Measurements on Li2B4O7 (I41cd) find a refractive index of 1.6325 (single crystal, at 365.015 nm, in the basal plane, 298 K) and a size of the birefringence of 0.055 (at 1014 nm). We ran r2SCAN shifted to the HSE06 gap on lithium tetraborate (Li₂B₄O₇) [#110] and found that its RI (long-wavelength limit) is 1.57, its ε_inf is 2.47, its refractive index at 589 nm is 1.58, its long-wavelength birefringence is 0.041, its birefringence Δn at 589 nm is 0.042 and its νd is 90.
Measurements on SrLaGaO4 (tetragonal, I4/mmm) find an electronic permittivity of 4.54 (along a, infrared reflectance). Measurements on SrLaGaO4 (alloy, I4/mmm) find a refractive index of 2.053 (along c, ellipsometry at 488 nm). We ran r2SCAN shifted to the HSE06 gap on SrLaGaO4 [I4mm] and found that its RI (long-wavelength limit) is 1.98, its ε_inf is 3.91, its refractive index at 589 nm is 2.01, its long-wavelength birefringence is 0.038, its birefringence Δn at 589 nm is 0.039 and its νd is 42.